crystal & symmetry & method & remark & maximum zone-center phonon frequency (no LO-TO splitting) [1/cm] & expt. \\
\hline
tetragonal MgCd₂S₂Se & No. 119 & DFT-PBEsol & without LO-TO splitting & 337 & - \\
NbS2 & R-3m & optB88-vdW & without LO-TO splitting & 382 & NbS2 (3-layer polytype, R3m): highest zone-centre phonon 450 cm⁻¹ (Raman spectroscopy) \\
tetragonal Sc₂Al₂BiSb & No. 107 & DFT (r2SCAN) & without LO-TO splitting & 312 & - \\
orthorhombic CaS₃ & No. 41 & DFT-PBEsol & without LO-TO splitting & 479 & - \\